Calculated properties

GGA-PBE gives rhombohedral VNbCN [R3m] a density of states within about 0.4 eV of the Fermi level of 0.471 states/eV per atom.
PW91 gives the (010) face of monoclinic Sc<sub>2</sub>TiSiO<sub>7</sub> [Cm] (13.0 Å thick layer) an electron affinity of 2.25 eV.
LDA gives ScInN2 [P4/mmm] (remark: without LO-TO splitting) a top optical phonon of 520 cm-1.
PET-OMat-S (machine-learned potential) gives the (11-20) face of trigonal LiNiOS [P3m1] (4.5 Å thick layer) a surface energy of 0.85 J/m2.
GGA-PBEsol predicts that cadmium at the gallium position (CdGa) (next to 1 Ga and 3 Te) in a sheet of Ga<sub>2</sub>TeSe (x_Cd = 25%) (remark: doubtful) has a work function of 5.59 eV.
HSE06@PBE predicts that wurtzite gallium monophosphide [P6<sub>3</sub>mc] has a calculated band gap of 2.03 eV. As measured, GaP (wurtzite, P63mc) has a band gap of 2.13 eV (nanostructure, 4 K).
GGA-PBEsol gives tin at the aluminum position (SnAl) (next to 9 Al and 3 Co) in trigonal cobalt monoaluminide [P-3m1] (x_Sn = 8.33%) a density of states within about 0.4 eV of the Fermi level of 0.868 states/eV per atom, a spin polarisation near the Fermi level of -49.03 %, a net spin moment of the cell of 16.82 μB and a largest spin moment on one atom of 1.774 μB.
optB88-vdW gives gold at the copper position (AuCu) in tetragonal CuSnO<sub>2</sub> [P4mm] (1 of 8 replaced) (remark: doubtful: it includes the strain energy of another functional's geometry) a substitution energy of 1.37 eV.
r2SCAN+rVV10 gives hexagonal NbWS<sub>2</sub>Se<sub>2</sub> [P-6m2] (remark: doubtful) a density of states within about 0.4 eV of the Fermi level of 0.403 states/eV per atom.
PBE+D3(BJ) predicts that a sheet of 1T-HfSe2 [P-3m1] (2 layers) has an ionization energy of 5.44 eV.
HSE06@PBE gives the (11-20) face of rhombohedral germanium(II) selenide (9.8 Å thick layer) an ionization energy of 4.88 eV. Measurements on GeSe (orthorhombic layered, Pnma) find an ionisation energy of 5.48 eV (XPS).
GGA-PBEsol gives hexagonal Na<sub>6</sub>GeSe [P-6m2] a density of states within about 0.4 eV of the Fermi level of 0.283 states/eV per atom.
GGA-PBE gives a neutral nitrogen vacancy defect (VN) (site 8 of 8) in trigonal In<sub>2</sub>GaAl<sub>5</sub>N<sub>8</sub> [P3m1] (cell size N<sub>atoms</sub> = 48) (remark: doubtful: the moment doesn't fit the electron count, so bands are partly filled on this k-mesh) a net spin moment of the cell of 0.520 μB and a largest spin moment on one atom of 0.025 μB.
r²SCAN predicts that the (010) face of orthorhombic Nb<sub>2</sub>WVO<sub>8</sub> [Cmm2] (6.8 Å thick layer) (remark: not the ground state) has a density of states within about 0.2 eV of the Fermi level of 0.311 states/eV per atom, a spin polarisation near the Fermi level of -67.66 % and a largest spin moment on one atom of 1.496 μB.
GGA-PBEsol gives niobium at the titanium position (NbTi) in cubic Ba<sub>2</sub>SnTiO<sub>6</sub> [Fm-3m] (1 of 4 replaced) (remark: doubtful: it includes the strain energy of another functional's geometry) a substitution energy of 1.96 eV.
PBE+D3(BJ) predicts that a (001) film of CuAl<sub>4</sub> (film thickness ~12 Å, {311}-oriented with respect to the parent cubic axes) has a density of states within about 0.2 eV of the Fermi level of 0.392 states/eV per atom.
PET-OMAD-S (machine-learned potential) gives monoclinic WMoS<sub>4</sub> [Cm] (remark: doubtful: it includes the strain energy of another functional's geometry) an energy of formation of -0.94 eV/atom.
rSCAN gives sulfur at the arsenic position (SAs) in rhombohedral ScAlAs<sub>2</sub> [R-3m] (x_S = 12.5%) (remark: doubtful) a density of states within about 0.4 eV of the Fermi level of 0.252 states/eV per atom.
GGA-PBE gives cubic barium metastannate [Pm-3m] a volume of 14.6 Å³/atom. Experiment gives it a volume of 13.87 Å³/atom (diffraction).
PET-OMat-S (machine-learned potential) predicts that silicon at the aluminum position (SiAl) (site 1 of 2) in trigonal AlBN<sub>2</sub> [P3m1] (biaxially strained by -2% in the ordered crystal's own (0001) plane, 1 out of 8) has a substitution energy of 0.49 eV.
PET-OMat-S (machine-learned potential) gives tungsten at the titanium position (W<sub>Ti</sub>) (site 4 of 4) in monoclinic Ti<sub>6</sub>TaVC<sub>4</sub> [Cm] (1 of 12 replaced) a substitution energy of 0.66 eV.
PBE+D3(BJ) predicts that HfVSe2Te2 [Pm] has an energy of formation of -0.75 eV/atom.
GGA-PBEsol predicts that fcc elemental ruthenium has a density of states within about 0.2 eV of the Fermi level of 1.104 states/eV per atom and a mean Fermi velocity of 6.656 10⁵ m/s.
PET-MAD-S 1.6 (machine-learned potential) predicts that cubic NbW<sub>3</sub> [Fm-3m] has a transverse speed of sound in a polycrystal of 2.493 km/s and an elastic Debye temperature of 325.4 K.
r²SCAN gives monoclinic Mg<sub>3</sub>Zn<sub>2</sub>CdO<sub>6</sub> [Pm] (remark: doubtful) a hole mass (harmonic mean over directions) of 0.972 m_e.
HSE gives rhombohedral GeBi<sub>2</sub>Te<sub>4</sub> [R-3m] a calculated band gap of 0.88 eV. As measured, it has a band gap of 0.2 eV.
GGA-PBE gives PdAu2 [I4/mmm] a lattice constant a of 2.935 Å and a lattice constant c of 11.85 Å.
GGA-PBEsol predicts that rhombohedral Hf<sub>2</sub>Ti<sub>2</sub>C<sub>3</sub>N [R-3m] has a density of states within about 0.2 eV of the Fermi level of 0.235 states/eV per atom.
GGA-PBEsol gives Ga substituting for Ge in GeSi2 [P-3m1] (under +1% of biaxial strain in the (0001) plane ({111} on the underlying cubic axes), 1 in 8) a substitution energy of 0.47 eV.
rev-vdW-DF2 predicts that magnesium at the scandium position (MgSc) in trigonal Sc<sub>2</sub>Ge<sub>2</sub>Te<sub>5</sub> [P-3m1] (1 of 8 replaced) has a lattice constant a of 4.167 Å, a lattice constant c of 17.07 Å, a mean distance from the doped site to its 6 nearest neighbours of 3.028 Å and a change in volume per atom of -0.108 %.
LDA predicts that a sheet of rhombohedral MnBiSbTe<sub>4</sub> [R3m] (1 monolayer) has an electron affinity of 4.15 eV.
HSEsol predicts that a sheet of AuI [P42/ncm] (2 layers) has an electron affinity of 3.16 eV.